First-principles data

| Compound | Space group | Case | experimental value | Functional | Remark | top zone-centre optical mode [cm-1] |
|---|---|---|---|---|---|---|
| hexagonal CuAg | P6/mmm, no. 191 | - | - | GGA-PBEsol | without LO-TO splitting | 258 |
| trigonal AgRhS2 | P-3m1, no. 164 | in the NaRhS2 lattice | - | r²SCAN | without LO-TO splitting | 300 |
| La3YBi4 | Cmmm | +6.75% shear strain between [100] and [001] | - | PET-OMat-S (machine-learned potential) | without LO-TO splitting | 152 |
| stannite Cu2HgSnS4 | - | - | - | BEEF-vdW | without LO-TO splitting | 316 |
| tetragonal SrGaN | P4/nmm, no. 129 | -2% [100] uniaxial strain | - | MACE-MPA-0 (machine-learned potential) | without LO-TO splitting | 612 |
| trigonal Na2LiIrBr6 | P-3m1, no. 164 | - | - | PET-OMat-S (machine-learned potential) | without LO-TO splitting | 245 |
| orthorhombic ThTeF2 | Pmmn, no. 59 | - | - | Hartree-Fock | without LO-TO splitting | 389 |
| trigonal Sn2PtSe6 | P-31m, no. 162 | biaxial ε∥ = +1.5%, (0001) plane | - | r2SCAN+rVV10 | without LO-TO splitting | 232 |
| tetragonal AgSc2AsSe2 | I-4m2, no. 119 | - | - | PET-OMAD-S (machine-learned potential) | without LO-TO splitting | 275 |
| orthorhombic Al3RhGa2 | Immm, no. 71 | - | - | r²SCAN | without LO-TO splitting | 338 |
| CaSc2AlO | P4/mmm | - | - | HSE12s | without LO-TO splitting | 463 |
| W4Pd | Fmmm | - | - | GGA-PBEsol | without LO-TO splitting | 217 |
| tetragonal Sn4GeTe5 | I4, no. 79 | applied [100]–[001] shear of +1.12% | - | GGA-PBEsol | doubtful: the cells may differ in a second way, such as a distortion that only some of them made, so their differences needn't come from the stated change; without LO-TO splitting | 117 |
| orthorhombic PtGeSi | Imm2, no. 44 | - | - | vdW-DF-cx | without LO-TO splitting | 272 |
| monoclinic LuHTeSe | Pm, no. 6 | - | - | r2SCAN+D3(BJ) | without LO-TO splitting | 2373 |
| rhombohedral Cs2AuBr | R-3m, no. 166 | - | - | vdW-DF2 | without LO-TO splitting | 78 |
| orthorhombic TaNb2W2Ru | Cmmm, no. 65 | - | - | PET-OMAD-S (machine-learned potential) | without LO-TO splitting | 223 |
| tetragonal HfTiMoCo | P4mm, no. 99 | - | - | GGA-PBEsol | without LO-TO splitting | 265 |
| h-BN | P63/mmc | +1.5% shear strain between [1-100] and [0001] | unstrained BN (hexagonal, P63/mmc): highest zone-centre phonon 1370 cm⁻¹ (Lorentz oscillator parameters from literature infrared data) | GFN1-xTB (tight binding) | doubtful: the differences between the cells may be largely numerical noise or rounding; without LO-TO splitting | 1255 |
| cubic AlNbO4 | F-43m, no. 216 | - | - | SevenNet-0 (machine-learned potential) | without LO-TO splitting | 1019 |
| cubic GaNbO4 | F-43m, no. 216 | - | - | r²SCAN | without LO-TO splitting | 1034 |
| monoclinic CdAu2F8 | C2/m, no. 12 | in the MgAu2F8 lattice | - | rVV10 | without LO-TO splitting | 589 |
| BaHfN2 | P4/nmm | - | - | r²SCAN | without LO-TO splitting | 717 |
| Mg2HgPb | Fm-3m | - | - | GGA-PBEsol | without LO-TO splitting | 164 |